Calculations on yttrium tantalate [Pmn2_1] with r2SCAN+rVV10 yield a formation energy of -3.39 eV/atom. Measurements on YTaO4 (M' monoclinic, P2/c) find a formation enthalpy of -2067 kJ/mol (powder, 298 K, oxide melt solution calorimetry with literature oxide enthalpies).